First-principles data

## Y₄SeO₂ in R-3m
PET-OMat-S (machine-learned potential) results
mean atomic volume: 20 Å3/atom

## C₃₀H₃₆Br₂N₂S₄ in P-1
LDA results
directionally averaged hole effective mass (harmonic mean): 4.872 m_e

## Li3VO4 in P2/c, on the lattice of Li3NbO4
HSE06 results
calculated electronic band gap: 3.9 eV
measured: unstrained Li3VO4 (Pmn21): optical gap = 3.87 eV (single crystal, UV-visible transmission edge)

## C₃H₂F₆O₄S₂ in P2₁, P = 1 GPa
LDA results
calculated electronic band gap: 5.4 eV

## NiAuAgIn in F-43m
MACE-MPA-0 (machine-learned potential) results
formation enthalpy: 0.0 eV/atom

## CaHF in P4₂22
HSE06 results
mean atomic volume: 14 Å3/atom

## InSc₃N₄ in R3m, +1.2% (0001) biaxial strain
r2SCAN results
electron effective mass: 0.31 m_e

## Hf₄MnFe₃ in P4/mmm, P = 8 GPa
r2SCAN results
a: 3.083 Å
c lattice constant: 12.37 Å
crystallographic density Dx: 13.23 g/cm^3
mean NN distance: 2.661 Å
shortest bond length from Hf to its first coordination sphere: 2.650 Å
first-shell Hf bond distance (max.): 2.696 Å

## Cd₃Zn₄SSe₆ in Cm, under uniaxial strain of +1.5% in the [010] direction
PBEsol results
mean atomic volume: 24 Å3/atom

## TaCo₄ in I4/m
r2SCAN results
magnetization M: 1.2 Bohr magnetons per atom

## Cs₂PdF₃Br in Amm2, -2.25% (001) biaxial strain
HSE06 results
calculated electronic band gap: 3.4 eV

## AlB2-type NbB2 in P6/mmm, +3.6% biaxial strain in the (10-10) plane, other dimensions held
r2SCAN results
density of states within about 0.2 eV of the Fermi energy: 0.379 states/eV per atom
avg. Fermi velocity vF: 7.690 10⁵ m/s
strain energy: 48.60 meV per atom
avg. in-plane stress (+ = tension): 21.67 GPa